How well do first-principles methods describe ZrZn22 (Fd-3m)?

Volume: calculated: r²SCAN 14.65 Å³/atom | measured: 15.24 Å³/atom (diffraction)